DFT results

When monoclinic Hf₄AuZn (#12) is calculated with PET-OMat-S (machine-learned potential), the lowest zone-center optical phonon frequency (negative if imaginary) is 39.63 cm^-1.
We ran MACE-MPA-0 (machine-learned potential) on In2AlPAs2 (Cm) and found that its lowest zone-center optical phonon frequency (negative if imaginary) is 65.66 cm^-1.
When monoclinic BiSbSTe₂ (#12) is calculated with PET-OMat-S+D3(BJ) (machine-learned potential), the lowest zone-center optical phonon frequency (negative if imaginary) is 40.75 cm^-1.
We ran PBEsol on tetragonal TiNbRu₂ (#123) and found that its lowest zone-center optical phonon frequency (negative if imaginary) is 142.5 cm^-1.
When rhombohedral MoSiC₂ (#160) is calculated with PET-OMAD-S (machine-learned potential), the lowest zone-center optical phonon frequency (negative if imaginary) is 147.1 cm^-1.
When tetragonal GaAl₄P₅ (#82) is calculated with PET-OMat-S (machine-learned potential), the lowest zone-center optical phonon frequency (negative if imaginary) is 134.8 cm^-1.
When monoclinic CdHgZn₂S₄ (#8) is calculated with PET-MAD-S 1.6 (machine-learned potential), the lowest zone-center optical phonon frequency (negative if imaginary) is 28.01 cm^-1.
We ran SevenNet-l3i5 (machine-learned potential) on monoclinic CoAuSe₄ (#14) and found that its lowest zone-center optical phonon frequency (negative if imaginary) is 27.25 cm^-1.
We ran PBEsol on Pb2SSe (Pmn21) and found that its lowest zone-center optical phonon frequency (negative if imaginary) is 19.10 cm^-1.
When trigonal InBP₂ (#156) is calculated with MACE-MPA-0 (machine-learned potential), the lowest zone-center optical phonon frequency (negative if imaginary) is 87.02 cm^-1.
We ran PBEsol on orthorhombic NaLiH₄N₂ (#43) and found that its lowest zone-center optical phonon frequency (negative if imaginary) is -42.86 cm^-1, its average ε_∞ is 2.827 and its static refractive index n(0) averaged over directions is 1.681.
We ran PET-OMAD-S (machine-learned potential) on trigonal TiMoC (#156) and found that its lowest zone-center optical phonon frequency (negative if imaginary) is 183.1 cm^-1.
When monoclinic Sc₄AlN₅ (#12) is calculated with SevenNet-0+D3(BJ) (machine-learned potential), the lowest zone-center optical phonon frequency (negative if imaginary) is 179.9 cm^-1.
Measurements on MgSiO3 (Pbca) find an electronic permittivity of 2.66 (along c, 60 K, polarised infrared reflectance). We ran PBE on monoclinic MgSiO₃ (#12) and found that its lowest zone-center optical phonon frequency (negative if imaginary) is 164.2 cm^-1 and its average ε_∞ is 3.189.
When SnPtS4 (P2/m) is calculated with LDA, the lowest zone-center optical phonon frequency (negative if imaginary) is 103.5 cm^-1.
We ran PBE+D3(BJ) on rhombohedral InSbSeTe₂ (#160) and found that its lowest zone-center optical phonon frequency (negative if imaginary) is 46.18 cm^-1.